{"compound": "Cd5Pb3Te8", "space_group": "Cm, No. 8", "method": "GGA-PBE", "volume [Å³ per atom]": 37.4}
{"compound": "O2Zr", "space_group": "P4_2/nmc, No. 137", "system": "-3% uniaxial deformation along [001]", "method": "PET-OMat-S (machine-learned potential)", "volume [Å³ per atom]": 11.3, "measured": "unstrained O2Zr (P42/nmc): volume 11.16 Å³/atom (diffraction)"}